Calculated properties

ordered MoSe₀.₅S₁.₅ (P-6m2, no. 187) by GW (G₀W₀@r²SCAN) → calculated energy band gap 1.2 eV; vs experimental value: MoSe0.5S1.5 (alloy, P63/mmc): optical gap = 1.79 eV (1 layer, photoluminescence)
SrTiPt₂Zn (I-4m2, no. 119) by DFT-r2SCAN → calculated energy band gap 0.0 eV
CaZnOSe (Cmc2₁, no. 36) by DFT-HSE06 → calculated energy band gap 3.2 eV
K₂MnZr₂S₆ (C2/m, no. 12) by DFT-HSE06 → calculated energy band gap 2.1 eV